First-principles data

[GGA-PBE] ScCo3C (Pm-3m): ρ_calc = 7.035 g/cm³, average nearest-neighbor distance = 2.061 angstrom, lattice constant a = 3.807 angstrom, average of the 12 shortest interatomic distances from the Sc site = 2.692 angstrom
[LDA] WSeO6 (P4mm): ρ_calc = 5.968 g/cm³, average nearest-neighbor distance = 1.725 angstrom, lattice constant a = 5.073 angstrom, lattice constant c = 3.879 angstrom, average of the 5 shortest interatomic distances from the Se site = 1.724 angstrom
[GGA-PBE] ordered Cs0.5Rb0.5LuSe2 (P-1), P-1 site ordering: ρ_calc = 5.933 g/cm³, average nearest-neighbor distance = 3.010 angstrom, lattice constant a = 8.361 angstrom, b = 8.529 angstrom, lattice constant c = 11.06 angstrom
[GGA-PBE] NaNiFeAs2 (I-4m2): ρ_calc = 5.431 g/cm³, average nearest-neighbor distance = 2.499 angstrom, lattice constant a = 3.770 angstrom, lattice constant c = 12.37 angstrom, average of the 20 shortest interatomic distances from the Na site = 3.472 angstrom
[GGA-PBE] ZrNbSi4 (F222): ρ_calc = 5.255 g/cm³, average nearest-neighbor distance = 2.610 angstrom, lattice constant a = 4.973 angstrom, b = 8.530 angstrom, lattice constant c = 8.832 angstrom, average of the 10 shortest interatomic distances from the Nb site = 2.781 angstrom
[GGA-PBEsol] MnO2 (Pa-3): ρ_calc = 5.666 g/cm³, average nearest-neighbor distance = 1.909 angstrom, lattice constant a = 4.671 angstrom, average of the 4 shortest interatomic distances from the O site = 2.055 angstrom; vs experiment: MnO2 (phase not stated): density = 5 g/cm³ (298 K)
[GGA-PBEsol] ZrOTe (I-4m2): ρ_calc = 6.035 g/cm³, average nearest-neighbor distance = 2.369 angstrom, lattice constant a = 5.308 angstrom, lattice constant c = 9.174 angstrom, average of the 3 shortest interatomic distances from the Te site = 2.733 angstrom
[GGA-PBE] MoTaN2 (P-6m2): ρ_calc = 12.07 g/cm³, average nearest-neighbor distance = 2.195 angstrom, lattice constant a = 2.958 angstrom, lattice constant c = 5.534 angstrom, average of the 6 shortest interatomic distances from the Ta site = 2.203 angstrom
[LDA] LiLa4AuO8 (Cmmm): ρ_calc = 7.955 g/cm³, average nearest-neighbor distance = 2.085 angstrom, lattice constant a = 5.307 angstrom, b = 13.15 angstrom, lattice constant c = 5.308 angstrom, average of the 4 shortest interatomic distances from the Au site = 1.934 angstrom; vs experiment: a = 5.762, b = 12.466, c = 5.768 Å (diffraction, on the paper's own axes)
[LDA] Ga2AlAs3 (P3m1) (remark: doubtful): ρ_calc = 4.868 g/cm³
[GGA-PBE] PbNbO3 (Pm-3m): ρ_calc = 8.482 g/cm³, average nearest-neighbor distance = 2.212 angstrom, lattice constant a = 4.085 angstrom, average of the 12 shortest interatomic distances from the Pb site = 2.888 angstrom
[GGA-PBE] ordered In0.25Ga0.5Al0.25Sb (Pm): ρ_calc = 5.056 g/cm³, average nearest-neighbor distance = 2.711 angstrom, lattice constant a = 7.737 angstrom, b = 4.466 angstrom, lattice constant c = 7.740 angstrom, lattice angle β of the conventional cell = 109.4 degrees
[r²SCAN] Hf2ZrGeO8 (Cm): ρ_calc = 6.593 g/cm³, average nearest-neighbor distance = 1.920 angstrom, lattice constant a = 12.73 angstrom, b = 3.908 angstrom, lattice constant c = 6.860 angstrom, lattice angle β of the conventional cell = 106.7 degrees
[GGA-PBE] PdNiGe2 (Pmc21): ρ_calc = 8.507 g/cm³, average nearest-neighbor distance = 2.423 angstrom, lattice constant a = 3.543 angstrom, b = 6.107 angstrom, lattice constant c = 5.600 angstrom, average of the 8 shortest interatomic distances from the Ge site = 2.627 angstrom
[GGA-PBEsol] ordered In0.5Al0.25Ga0.25As0.75Sb0.25 (Amm2), Amm2 chemical order, 100% hetero-pairs: ρ_calc = 5.210 g/cm³, average nearest-neighbor distance = 2.542 angstrom, lattice constant a = 8.456 angstrom, b = 8.475 angstrom, lattice constant c = 11.97 angstrom
[GGA-PBE] PbTiO3 (Amm2): ρ_calc = 7.719 g/cm³, average nearest-neighbor distance = 1.986 angstrom, lattice constant a = 3.913 angstrom, b = 5.694 angstrom, lattice constant c = 5.852 angstrom, mean first-shell distance at the O site = 1.911 angstrom; vs experiment: PbTiO3 (P4mm): density = 7.72 g/cm³ (ceramic)
[GGA-PBE] cubic CaRuO3 (Pm-3m): ρ_calc = 5.206 g/cm³, average nearest-neighbor distance = 2.124 angstrom, lattice constant a = 3.922 angstrom, average of the 12 shortest interatomic distances from the Ca site = 2.773 angstrom
[r²SCAN] NaNi4Sb12 (Im-3): ρ_calc = 7.229 g/cm³, average nearest-neighbor distance = 2.638 angstrom, lattice constant a = 9.243 angstrom, average of the 6 shortest interatomic distances from the Ni site = 2.587 angstrom
[GGA-PBEsol] NaZrAl4 (Pm): ρ_calc = 3.241 g/cm³, average nearest-neighbor distance = 2.824 angstrom, lattice constant a = 5.112 angstrom, b = 2.970 angstrom, lattice constant c = 7.694 angstrom, lattice angle β of the conventional cell = 103.0 degrees
[PBE+D3(BJ)] ordered SnSe1.5Te0.5 (P3m1): ρ_calc = 6.287 g/cm³, average nearest-neighbor distance = 2.831 angstrom, lattice constant a = 3.876 angstrom, lattice constant c = 12.22 angstrom, average of the 6 shortest interatomic distances from the Sn site = 2.933 angstrom
[GGA-PBEsol] MnNi2Co (P3m1): ρ_calc = 9.354 g/cm³, average nearest-neighbor distance = 2.400 angstrom, lattice constant a = 2.449 angstrom, lattice constant c = 7.907 angstrom, average of the 12 shortest interatomic distances from the Ni site = 2.454 angstrom
[r²SCAN] Cr3NiBi4 (P-3m1): ρ_calc = 9.636 g/cm³, average nearest-neighbor distance = 2.807 angstrom, lattice constant a = 4.212 angstrom, lattice constant c = 11.79 angstrom, average of the 6 shortest interatomic distances from the Bi site = 2.845 angstrom
[GGA-PBEsol] rock-salt GeSe (Fm-3m): ρ_calc = 5.877 g/cm³, average nearest-neighbor distance = 2.777 angstrom, lattice constant a = 5.554 angstrom, shortest Ge nearest-neighbor distance = 2.777 angstrom; vs experiment: a = 5.73 Å (high-temperature cubic B1); GeSe (Pnma): density = 5.6 g/cm³
[GGA-PBE] CoTe (P6_3/mmc): ρ_calc = 8.876 g/cm³, average nearest-neighbor distance = 2.613 angstrom, lattice constant a = 3.904 angstrom, lattice constant c = 5.289 angstrom, average of the 8 shortest interatomic distances from the Co site = 2.621 angstrom; vs experiment: density = 8.8 g/cm³ (hexagonal, 298 K), a = 3.888, c = 5.378 Å (NiAs type, 298 K)